Computed values

r2SCAN run on Zr2TiAl (Fm-3m), (110) surface, 4.8 Å film finished: net magnetization = 1.00 μ_B/atom
HSE06 run on CuPtF₆ (No. 148), (101̄0)-oriented surface, 7.2 Å thin film finished: net magnetization = 0.23 μ_B/atom
PBEsol run on Mn₂ZnC, (112̄0) slab, film thickness ~8 Å, plane indexed on the ordered lattice, Cr replacing the outermost Mn atoms finished: net magnetization = 0.75 μ_B/atom
PBEsol run on orthorhombic perovskite sodium iron trifluoride, (1 0 0)-oriented surface, 5.7 Å thin film finished: net magnetization = 0.80 μ_B/atom
vdW-DF-C09 run on ZrTa2MoS8 (Pmm2) (remark: doubtful: a missing or small moment may come from starting with too little spin, or none) finished: net magnetization = 0.00 μ_B/atom
HISS run on Y₂FeIrGa₄ (No. 38), (0 1 0)-oriented surface, 8.4 Å thin film (remark: not the ground state) finished: net magnetization = 0.38 μ_B/atom
PBEsol run on Rh₃Co₇ (No. 38) finished: net magnetization = 1.32 μ_B/atom
r2SCAN run on GdMn₂Si₂ (No. 139) finished: net magnetization = 2.35 μ_B/atom; vs measured: saturation moment per atom = 0.9 μB (tetragonal ThCr2Si2-type, 5 K, vibrating sample magnetometry)
HSE06 run on Co₆Ga₅Ge (No. 65), (0 1 0)-oriented surface, 6.0 Å thin film (remark: doubtful) finished: net magnetization = 0.82 μ_B/atom
r2SCAN run on La₂CrGa₆ (No. 225), (1 1 0)-oriented surface, 9.4 Å thin film (remark: not the ground state) finished: net magnetization = 0.42 μ_B/atom
HISS run on Co₃Pt₄Ni (No. 139), (1 0 0)-oriented surface, 7.5 Å thin film finished: net magnetization = 1.24 μ_B/atom
PBEsol run on V₂Mn₃CoSi₂ (No. 160), (112̄0)-oriented surface, 9.9 Å thin film (remark: doubtful) finished: net magnetization = 0.22 μ_B/atom
r2SCAN run on IrRh2CoAl4 (R-3m), (11-20) surface, 6.2 Å film finished: net magnetization = 0.14 μ_B/atom
PBEsol+SOC run on V₃Co₇ (No. 12), (1 0 0)-oriented surface, 6.2 Å thin film (remark: doubtful) finished: net magnetization = 0.29 μ_B/atom
PBEsol run on La₆IrRhO₁₄ (No. 12) (remark: doubtful) finished: net magnetization = 0.05 μ_B/atom
r²SCAN+D3(BJ) run on copper germanate (CuGeO₃) (No. 14), (0 1 0)-oriented surface, 10.1 Å thin film finished: net magnetization = 0.20 μ_B/atom
PBEsol run on VMnGa (No. 107), (1 0 0)-oriented surface, 11.8 Å thin film (remark: doubtful) finished: net magnetization = 0.22 μ_B/atom
r2SCAN run on BaMoF₆ (No. 148) finished: net magnetization = 0.25 μ_B/atom
r2SCAN run on Mn3IrRhSe8 (Cm) (remark: not the ground state) finished: net magnetization = 0.85 μ_B/atom
r2SCAN run on Cu2MoCl6 (R3) finished: net magnetization = 0.22 μ_B/atom
HLE16 run on MgMoF6 (C2/m) finished: net magnetization = 0.25 μ_B/atom
HSE06 run on Tl₂ReBr₆ (No. 12) (remark: not the ground state) finished: net magnetization = 0.33 μ_B/atom
r2SCAN run on TiCo3 (I4/mmm), (100) surface, 3.6 Å film (remark: doubtful) finished: net magnetization = 0.91 μ_B/atom
rMS-RPBEl run on Ti₃VO₈ (No. 71), (0 1 0)-oriented surface, 9.7 Å thin film finished: net magnetization = 0.08 μ_B/atom